Computed values

Crystal; Symmetry; System; Theory; Remark; Result; measured
BaRh5P2; Immm; -; r2SCAN; -; E_f -0.73 eV atom⁻¹; -
Ba3Mg8Sb(PO4)8; P-1; -; r2SCAN0; -; E_f -2.88 eV atom⁻¹; -
Cd4MnIn2Te8; I-4m2; -; r2SCAN+rVV10; -; bulk modulus B 35 GPa; -
Ni2PdSe2; I4/mmm; -; r2SCAN; -; bulk modulus B 103 GPa; -
MgBeSn2As4(103); I-4; -; r2SCAN+rVV10; may be polar; surface energy 0.90 J m⁻²; -
L12 ScAl3; -; ion: Al, by: vacancy, directions: 1; r2SCAN (on a learned potential's structures, which DFT didn't relax again where its forces were small, with any size correction from that potential's own relaxations); -; Al vacancy migration barrier along the lowest-energy path 1.03 eV; -
ScCoSi; Pnma; (101) surface; r2SCAN; on (101), with the saddle 0.49 eV below the gas; energy barrier for dissociating gaseous NH3 on the surface (r²SCAN) 0.00 eV; -
Zr3AsN(130); Cmcm; -; r2SCAN; -; vacuum work function 3.51 eV; -
Zr2In3; P4/m; -; r2SCAN+rVV10; -; net magnetic moment μ 0.00 μB per atom; -
TlPaO3; Pm-3m; -; r2SCAN (on a learned potential's structures, which DFT didn't relax again where its forces were small, with any size correction from that potential's own relaxations); -; oxygen vacancy migration energy for three-dimensional diffusion 0.83 eV; -
Sr2TcO4; I4/mmm; -; r2SCAN+rVV10; -; E_f -2.68 eV atom⁻¹; -
CsDyZnTe3; Cmcm; -; r2SCAN+rVV10; -; volume 35.4 A^3/atom; volume 35.46 Å³/atom (153 K, diffraction)
Mg2Ga2O5; Ima2; -; r2SCAN+rVV10; -; net magnetic moment μ 0.00 μB per atom; -
Lu4GaS3; I4/mmm; -; r2SCAN+rVV10; -; bulk modulus B 92 GPa; -
TaPt4; I4/m; -; r2SCAN; -; net magnetic moment μ 0.00 μB per atom; -
CsHgScTe3; Cmcm; (132) surface; r2SCAN+rVV10; -; surface energy 0.39 J m⁻²; -
Zn2SiO4-III; Pnma; -; HSE06 with spin-orbit coupling where it matters, at 300 K; -; density of states effective mass for electrons m_de with the HSE06 hybrid functional 0.39 m₀; -
MgGaAlO4; P4122; ion: H, by: interstitial, directions: 3; a search for hops corrected in HSE06 (with a learned potential, which alone relaxed some or all structures); -; E_m (H_i, 3D, HSE06) 0.249 eV; -
ErZr2Sn; Cmcm; -; r2SCAN; -; bulk modulus B 82 GPa; -
Sr2SiS4; P21/m; -; r2SCAN; -; "calculated density 3.19 g/cm^3; atomization energy per atom 4.69 eV atom⁻¹"; density 3.23 g/cm³ (monoclinic, X-ray density)
β-Li2TiO3; -; -; HSE06; -; "computed minimum direct band gap 5.04 eV; calculated density 3.46 g/cm^3; energy relative to competing phases -49 meV per atom"; density 3.42 g/cm³
Bi2FeO6; P42/mnm; -; r2SCAN+rVV10; -; computed band gap E_g 0.00 eV; -
Co3Ga; P63/mmc; isolated Pd impurity; r2SCAN; -; "Pd solution energy E_sol -0.24 eV; ΔH_sol(Pd) at saturation 0.70 eV; ΔV_rel(Pd) 5.6 Å³"; -
Sc4Hf3O12; P-1; Pd_Sc center; r2SCAN, against HSE06's band edges; -; "donor ionization energy 4.24 eV; E_A − E_V 2.61 eV"; -
Ba2YInTe5; Cmc21; -; r2SCAN+rVV10; no self-trapped carrier was found; stabilisation energy of the self-trapped hole relative to the delocalised hole 0.00 eV; -
UIr; Cmcm; -; r2SCAN; -; "calculated density 16.85 g/cm^3; energy relative to competing phases -98 meV per atom; atomization energy per atom 6.97 eV atom⁻¹; DOS at the Fermi level 1.46 per eV per atom"; -
Ti2Pd2Pt; Cmcm; (001) surface; r2SCAN+rVV10; -; surface energy 1.97 J m⁻²; -
α-SrAl2O4; -; -; r2SCAN; -; volume 13.7 A^3/atom; volume 13.71 Å³/atom (diffraction)
Sr3PdAs2; Pnma; P_i center; a hydrogen-like model (on r2SCAN+rVV10's band mass); a hydrogen-like estimate; "E_A − E_V 0.02 eV; min(E_T − E_V, E_C − E_T) for the deepest defect level 0.02 eV"; -
Ba2HfO4; I4/mmm; -; HSE06; -; "computed minimum direct band gap 5.05 eV; computed band gap with SOC 4.84 eV"; -
Cu16Hg7RuSi8Te24S8(001); Cm; -; r2SCAN+rVV10; may be polar; surface energy 0.48 J m⁻²; -
BaPd3Zn2; P6/mmm; -; r2SCAN with the RPA's correction; -; average E_f of a set of vacancies after RPA correction 1.30 eV; -